First-principles data

According to LDA, BaCo₂Si (P6₃/mmc) (-2.4% (0001) biaxial strain) has a magnetization M of 0.00 μ_B/atom. According to GGA-PBEsol, La₂GaAl₂Sn (P-6m2) (ordered, space group P-6m2, 25% unlike pairs) has a volume of 24.8 A^3/atom. At the PBEsol+SOC level, MnPt₄Zn (P4/mmm) (remark: not the ground state) shows a magnetization M of 0.65 μ_B/atom. According to LDA, CTe₂ (Pbcn) (at 1.5 GPa) has an electron effective mass of 0.47 mₑ. At the mBJ level, Sr₄Ga₆O₁₂S (I-43m) shows a photon energy at which the absorption coefficient reaches 10 μm⁻¹ of 6.452 eV, an optical reflectance for 589 nm light of 5.000 %, a refractive index n (λ = 589 nm) of 1.576, an imaginary refractive index (589 nm) of 0.000, a refractive index n (λ = 193 nm) of 1.922 and an imaginary refractive index (193 nm) of 0.144. At the HSE level, Ga₂TaSbO₈ (Cmmm) (at 3 GPa) shows a calculated Eg (direct) of 3.614 eV. At the HSE level, Sc2IrNi2Pt (C2/c) (+2.25% shear strain between [001] and [010]) shows a D(E) averaged from about 0.4 eV below to about 0.4 eV above EF of 0.597 states/eV per atom, an E_strain of 1.795 meV atom⁻¹ and a shear stress of 1.676 GPa. According to rev-vdW-DF2, HfZrTiTe₆ (Cm) (uniaxial [010] strain of +1%) has a volume of 28.9 A^3/atom. At the WC level, Rb₂CsRuF₆ (Fm-3m) shows a magnetization M of 0.10 μ_B/atom. According to PBEsol+DMFT, Y₃Cr₅O₁₂ (Ia-3d) has a largest lasting magnetic moment of any d shell in the paramagnetic regime of 2.909 μ_B and a max. instantaneous d moment of 3.043 μ_B. According to rVV10, C₁₀H₁₀F₆BrN₂P (C2/m) has a volume of 11.6 A^3/atom. At the HSE06+D3 level, C₉H₃Cl₂NO₂S (C2/c) (at 3 GPa) shows a volume of 11.4 A^3/atom. Measurements on C9H3Cl2NO2S (C2/c) at ambient pressure find a volume of 13.11 Å³/atom (120 K, diffraction). At the r²SCAN level, Li₂MnGeSe₄ (I-42m) (ferromagnetic alignment) shows a maximum local spin moment of 4.320 μ_B. According to GGA-PBEsol, Al₃Ga₃S₆TeSe₂ (Cm) has an electron effective mass of 0.21 mₑ. According to GGA-PBEsol, CaLaPt₂Si₄ (Amm2) has a bulk modulus B of 117 GPa. At the HSEsol level, LuFeNO (P4/mmm) shows an isotropic shear modulus μ (Hill approximation) of 98.10 GPa, a Young's modulus (Voigt–Reuss–Hill average) of 250.0 GPa, a single-crystal elastic constant C11 of 295.7 GPa, a single-crystal elastic constant C12 of 88.51 GPa, a single-crystal elastic constant C13 of 113.5 GPa and a single-crystal elastic constant C33 of 493.8 GPa. According to HSE12s, Hf₂ZrN (Cmmm) has a frequency of the lowest Γ-point optical mode (negative values denote imaginary frequencies) of 117.2 cm⁻¹. According to r²SCAN+D3(BJ), C₆H₅NTe₃ (P2₁/m) (at 1 GPa) (remark: doubtful) has a D(E) averaged from about 0.4 eV below to about 0.4 eV above EF of 0.124 states/eV per atom. According to r²SCAN, CsCaP (P4/nmm) has an electron effective mass of 0.55 mₑ. At the GGA-PBEsol level, Mn₃CuAl₄ (Pmmm) (-2.4% (001) biaxial strain) shows a D(E) averaged from about 0.2 eV below to about 0.2 eV above EF of 0.786 states/eV per atom, a spin polarization ratio near the Fermi energy of -53.09 %, a maximum local spin moment of 1.876 μ_B, an E_strain of 17.26 meV atom⁻¹ and a ⟨σ∥⟩ (tension positive) of -9.611 GPa. According to rev-vdW-DF2, SiF₄ (C2/c) (+1% (001) biaxial strain) has a calculated electronic band gap of 7.82 eV. At the r²SCAN level, Ba4SbTe2I (P2) shows a mh* (harmonic average over directions) of 0.471 mₑ and a relative energy vs. I4/mmm ordering of -2.082 meV atom⁻¹. According to vdW-DF-cx, LaOsSbO₆ (P312) has a ΔHf of -2.01 eV atom⁻¹. At the SG4 level, NbWRuNi5 (Pmm2) shows a D(E) averaged from about 0.2 eV below to about 0.2 eV above EF of 1.246 states/eV per atom.